DFT results

With DFT-r2SCAN, we obtain for strontium plumbate (SrPbO₃) (space group Pm3̄m) a density of 7.518 g/cm³, a nearest-neighbor distance averaged over all atoms of 2.291 angstrom, a lattice constant a of 4.231 angstrom and an average nearest-neighbor distance at the 6-coordinate Pb site of 2.115 angstrom. As measured, SrPbO3 (perovskite, Pnma) has a density of 7.828 g/cm³ (from unit-cell volume).
Calculations on Sn₃Ti₂S₂Se₈ (space group P3m1) with SevenNet-l3i5+D3(BJ) (machine-learned potential) yield an E_form of -0.68 eV/atom.
Calculations on γ-SeO2 (space group Pmc21) with HSEsol yield a computed electronic band gap of 4.99 eV.
Calculations on bct Sn (space group I4/mmm) with DFT-PBEsol yield a density of states N(E) averaged over approximately EF ± 0.2 eV of 0.533 states/eV per atom, an average band velocity magnitude at EF of 15.29 10⁵ m/s, a polycrystalline shear modulus in the Voigt-Reuss-Hill approximation of 13.26 GPa, an E_VRH of 36.89 GPa, a C11 of 62.75 GPa and a C12 of 49.36 GPa. Experimentally, Sn (I41/amd) has a shear modulus of 19 GPa (single crystal) and a Young's modulus of 50 GPa.
With r2SCAN+D3(BJ), we obtain for lanthanum oxide (La₂O₃) (space group Pnma) a computed electronic band gap of 2.90 eV. When La2O3 (P-3m1) is measured, the band gap is 6.0 eV (indirect, approximate).
Calculations on ScAl2Ga2N5 (space group I-4m2) with DFT-r2SCAN yield an atomic volume of 11.6 Å^3/atom.
With r2SCAN+D3(BJ), we obtain for C4H5N2O3P (space group P21/c) (at 3 GPa) a maximum first-shell N–neighbour separation r_max of 1.341 angstrom and a volumetric strain of -14.95 %.
Calculations on Al₂In₃As₂Sb₃ (space group R3m) with PET-OMAD-S (machine-learned potential) yield a bulk modulus of 47 GPa.
Calculations on MnFe3P4 (space group Pmm2) with HISS yield a computed electronic band gap of 0.00 eV.
With HSE12s, we obtain for Sn₂ZnBeAs₄ (space group I4̄) a computed electronic band gap of 1.22 eV.
Calculations on HgZnSeTe (space group P-4m2) with WC (remark: doubtful: it includes the strain energy of another functional's geometry) yield an E_form of -0.34 eV/atom.
With rVV10, we obtain for SiBr4 (space group C2/c) (at 8 GPa) an atomic volume of 24.2 Å^3/atom. In the lab, SiBr4 (P21/c) at ambient pressure shows a volume of 33.91 Å³/atom (147 K, diffraction).
With MS-B86bl, we obtain for In₃Rh₄Sc (space group Pmmm) (+3% uniaxial strain along [010], other dimensions held) a density of states N(E) averaged over approximately EF ± 0.2 eV of 0.318 states/eV per atom.
With DFT-r2SCAN, we obtain for RuCoP₂ (space group P2₁/m) (-0.5% uniaxial strain along [010]) a density of states N(E) averaged over approximately EF ± 0.2 eV of 0.318 states/eV per atom, a ΔE vs. the undeformed cell of 0.286 meV atom⁻¹ and a uniaxial stress σ (positive in tension) of -1.171 GPa.
With BEEF-vdW, we obtain for FeIr3 (space group Pm-3m) (-1.6% uniaxial strain along [001]) a magnetization M of 0.00 μ_B/atom.
With r2SCAN+SOC, we obtain for Zn₂Rh₃Ba (space group P6/mmm) (-3.6% biaxial strain in the (0001) plane) a ΔE vs. the undeformed cell of 32.47 meV atom⁻¹ and a half-trace of the in-plane stress tensor (compression negative) of -8.582 GPa.
Calculations on Pt₂SnZrSe₈ (space group P1) with DFT (LDA) (remark: doubtful: it includes the strain energy of another functional's geometry) yield a relative energy vs. P2/m ordering of -19.57 meV atom⁻¹.
Calculations on CoPt2 (space group I4/mmm) (+2% biaxial strain in the (001) plane) with DFT-PBEsol yield a lattice constant a of 2.745 angstrom, a cell length c of 11.04 angstrom, a density of 17.93 g/cm³, a nearest-neighbor distance averaged over all atoms of 2.600 angstrom, a shortest Co–neighbor distance in the first coordination shell of 2.600 angstrom and a maximum first-shell Co–neighbour separation r_max of 2.745 angstrom.
With DFT-PBEsol, we obtain for WCo2Ni (space group P4/mmm) an E_form of -0.07 eV/atom.
With DFT-PBEsol, we obtain for SnMnNa₂Se₄ (space group I4̄) (+2.4% uniaxial strain along [001]) an atomic volume of 28.4 Å^3/atom.
Calculations on C₂H₇ClN₄O₅ (space group P2₁/c) (at 2 GPa) with HSE06+D3(BJ) yield a computed electronic band gap of 6.60 eV.
Calculations on tetragonal strontium nickel tungstate (-1% uniaxial strain along [001]) with mBJ yield a maximum spin magnetic moment on a single atom of 1.798 μB. Experiment gives Sr2NiWO6 (I4/m) an ordered moment of 1.9 μB (for Ni, give or take 0.2, at 1.5 K, by neutron diffraction, on a powder).
With DFT-r2SCAN, we obtain for SiC (space group P3m1) a lattice constant a of 2.793 angstrom, a cell length c of 9.189 angstrom, a density of 3.218 g/cm³ and a nearest-neighbor distance averaged over all atoms of 1.790 angstrom. Experiment gives SiC (phase not stated) a density of 3.2 g/cm³ (fiber).
With GW (G₀W₀@r2SCAN), we obtain for a two-dimensional structure of Mo₂S₃Te a computed minimum direct energy gap of 2.267 eV.